Task: estimate the PBEsol+DMFT result for the (10-10) surface of TiMn2O6 (P-31m) (16.5 Å film) (remark: not the ground state).
Answer: calculated bandgap energy 1.31 eV

Task: estimate the HSE06 result for the (100) SrAgCu surface (I-4m2, #119) (8.5 Å thick).
Answer: calculated bandgap energy 0.00 eV

Task: estimate the PBEsol result for the (100) Ti6CN2O3 surface (C2/m, #12) (12.8 Å thick).
Answer: calculated bandgap energy 0.00 eV

Task: estimate the HISS+SOC result for the (100) surface of KPdH (Cmcm) (5.4 Å film).
Answer: calculated bandgap energy 1.88 eV

Q: What does HSE06 give for CsRbBi2O5 (P1, #1)?
A: The calculated bandgap energy is 2.23 eV.

Q: What does HSE12+SOC give for the (010) laurionite-type SrHOI surface (10.5 Å thick)?
A: The calculated bandgap energy is 4.41 eV.

Measurements on ZnTe (F-43m) find a band gap of 2.26 eV.
Q: What does DD-PBE0 give for ZnTe (P4/nmm)?
A: The calculated bandgap energy is 1.17 eV.

Task: estimate the HSE06 result for the (11-20) surface of HfZrN2 (P63/mmc) (4.8 Å film).
Answer: calculated bandgap energy 0.00 eV

Task: estimate the LC-ωPBE result for Au2CuAgS8 (P2, #3).
Answer: calculated bandgap energy 5.32 eV

Task: estimate the HSE06 result for the (100) tetragonal MnRh2Sb surface (8.2 Å thick).
Answer: calculated bandgap energy 0.00 eV

Task: estimate the HSE06 result for the (100) W4Mn surface (I4/m, #87) (6.9 Å thick).
Answer: calculated bandgap energy 0.00 eV

Task: estimate the MS2 result for Cs2AgBiI4Br2 (I4/mmm).
Answer: calculated bandgap energy 0.96 eV

In experiments on bulk Ba3GeO (orthorhombic inverse perovskite, Pnma), the band gap is 0.58 eV (ceramic, 300 K, diffuse reflectance).
Task: estimate the HISS result for the (001) orthorhombic antiperovskite Ba3GeO surface (11.2 Å thick).
Answer: calculated bandgap energy 0.31 eV

Q: What does HISS give for Y6SbTe3S2 (C2/m, #12)?
A: The calculated bandgap energy is 0.00 eV.

Task: estimate the HSE06 result for the (11-20) BaCo2F6 surface (P-31m, #162) (5.3 Å thick).
Answer: calculated bandgap energy 4.82 eV

Q: What does HISS give for the (100) Nb2MnSi2 surface (P4/mbm, #127) (9.5 Å thick) (remark: not the ground state)?
A: The calculated bandgap energy is 0.00 eV.

Task: estimate the GW (G₀W₀@r²SCAN) result for a 2D sheet of LiH2N (C2/c, #15) (2L) (remark: doubtful).
Answer: calculated bandgap energy 6.05 eV

Task: estimate the r²SCAN result for K2TeBr4 (I4/mmm).
Answer: calculated bandgap energy 1.96 eV

Q: What does HSE06 give for the (11-20) SrCu2Se2 surface (P-3m1, #164) (6.2 Å thick)?
A: The calculated bandgap energy is 1.88 eV.

Q: What does r²SCAN-L give for U2PN2 (P-3m1, #164)?
A: The calculated bandgap energy is 0.00 eV.

Q: What does r²SCAN give for the (010) WRhPt3Ni surface (Cmcm, #63) (14.0 Å thick)?
A: The calculated bandgap energy is 0.00 eV.

Task: estimate the HSE06 result for RbK2P (Fm-3m, #225).
Answer: calculated bandgap energy 1.59 eV

Q: What does HSE12s give for γ-CsPbI3 (Pnma)?
A: The calculated bandgap energy is 3.20 eV.

Q: What does r²SCAN give for the (110) RhPdZnGa surface (P4mm, #99) (12.9 Å thick)?
A: The calculated bandgap energy is 0.00 eV.

Task: estimate the SCAN+rVV10 result for HfSn3S5Se3 (Pm).
Answer: calculated bandgap energy 0.60 eV

Q: What does HISS give for the (110) surface of Ba3LaS4 (P2/c) (11.1 Å film)?
A: The calculated bandgap energy is 0.00 eV.

Q: What does HSE06 give for the (110) IrRhZnSn surface (F-43m, #216) (8.8 Å thick)?
A: The calculated bandgap energy is 0.00 eV.

Q: What does HISS give for the (100) TiTa2W2Mo4 surface (C2/m, #12) (19.2 Å thick)?
A: The calculated bandgap energy is 0.00 eV.

Task: estimate the HSE06 result for the (11-20) surface of InAl3P2Sb2 (P3m1) (8.3 Å film).
Answer: calculated bandgap energy 1.85 eV

Q: What does r²SCAN give for the (010) surface of RbSbS2 (P-1) (9.2 Å film)?
A: The calculated bandgap energy is 2.17 eV.

Task: estimate the HSE06 result for BaRh2Zn (R-3m).
Answer: calculated bandgap energy 0.00 eV

Measurements on Al2Se3 (wurtzite, P63mc) find a band gap of 3.1 eV (298 K).
Task: estimate the GW (G₀W₀@r²SCAN) result for aluminum selenide (Imm2, #44).
Answer: calculated bandgap energy 2.74 eV